Computed values

- SnSi2Ge3 (P3m1): PBEsol volume 23.7 Å³ per atom
- ScInGeSiO7 (P1): r²SCAN (remark: doubtful: it includes the strain energy of another functional's geometry) formation energy referenced to the Cm phases of Sc2GeSiO7 and In2GeSiO7 2.125 meV per atom
- delafossite PtCoO2, neutral Pt on the Co site, 28-site supercell, all Δμ = 0 relative to the elemental phases: PBE (remark: doubtful: it includes the strain energy of another functional's geometry) E_form 4.06 eV
- C49 TiSi2 (Cmcm), neutral Ti vacancy, 30-atom cell, Ti-rich: PBEsol E_form 2.97 eV
- wurtzite AlAs, (10-10) slab, 3.5 Å thick film: HSE06 theoretical bandgap 3.33 eV [measured: bulk AlAs (zinc blende, F-43m): band gap = 2.2 eV (300 K)]
- orthorhombic SnSe (Pnma), freestanding sheet, N = 4 layers: HSE06@PBE electron affinity (EA) 3.51 eV [measured: SnSe (orthorhombic (GeS-type, Pnma)): electron affinity = 4.03 eV ((100) face, photoemission plus optical absorption)]
- NaNbO3 (R3m): PBEsol volume 12.3 Å³ per atom [measured: NaNbO3 (Pbcm): volume = 11.92 Å³/atom (diffraction)]
- MgSiN2 (P3m1): SevenNet-0+D3(BJ) (machine-learned potential) volume 10.9 Å³ per atom
- HfTiO4 (P21/m): PBEsol theoretical largest eigenvalue gap in the neighborhood of the Fermi level 2.847 eV, theoretical energy gap between occupied and unoccupied states 2.847 eV [measured: HfTiO4 (orthorhombic, Pbcn): optical gap = 3.42 eV (film, annealed, indirect allowed transition, XPS Hf:Ti 0.38:0.62, optical absorption)]
- PbI2 (Cmce): HSE06@PBE theoretical minimum direct band gap 2.881 eV [measured: PbI2 (P-3m1): band gap = 2.34 eV (298 K)]
- InGaS3 (R32), (10-10) slab, 3.7 Å thick film: PBE E_surf 0.00 J/m^2
- SnSiO4 (Cmmm), (010) slab, 9.8 Å thick film: MACE-MPA-0 (machine-learned potential) E_surf 1.19 J/m^2
- Ni2In3, (0001) film, about 10 Å thick, with Au for the outermost In: PBEsol work function φ 4.72 eV
- Mg2SnO4 (Pbam), (100) slab, 10.4 Å thick film: r²SCAN ionization energy 6.83 eV
- TlMgCl3 (P6_3/mmc): PBEsol volume 24.6 Å³ per atom
- PdAu (P2/m), (001) slab, 11.5 Å thick film: PBEsol average nearest-neighbor distance 2.791 angstrom, slab thickness between the outermost nuclei 9.246 angstrom, minimum nearest-neighbour distance 2.784 angstrom
- SnGe5 (P3m1), (11-20) slab, 6.3 Å thick hydrogen-passivated film: PBE+D3 electron affinity (EA) 3.76 eV
- Mo4S5Se3 (P3m1), neutral Se vacancy (site 3 of 3), 36-atom cell: HSE06@PBE theoretical largest eigenvalue gap in the neighborhood of the Fermi level 0.800 eV, theoretical energy gap between occupied and unoccupied states 0.800 eV
- TaVH (Cm): PET-OMat-S (machine-learned potential) min. optical phonon freq. at Γ (imag. as negative) 172.2 cm-1
- GeSiO4 (Cmmm), N substituting for O (next to 1 Ge and 2 Si), doped with 12.5% nitrogen and biaxially strained by +2% in the (001) plane (tetragonal {001}): HSE06@PBE (remark: doubtful) theoretical largest eigenvalue gap in the neighborhood of the Fermi level 2.467 eV
- InGa3Se4 (P3m1), neutral vacancy on the Se sublattice (site 2 of 4), 32-site supercell, all Δμ = 0 relative to the elemental phases: SevenNet-l3i5+D3(BJ) (machine-learned potential) E_form 2.48 eV
- In2Ga3As4Sb (R3m), (11-20) slab, 6.3 Å thick film: r²SCAN E_surf 0.60 J/m^2
- KNiFeAs2 (I-4m2), (100) slab, 5.7 Å thick film: MACE-MPA-0 (machine-learned potential) E_surf 0.77 J/m^2
- YScInN3 (C2/m): PBEsol static relative permittivity 54.2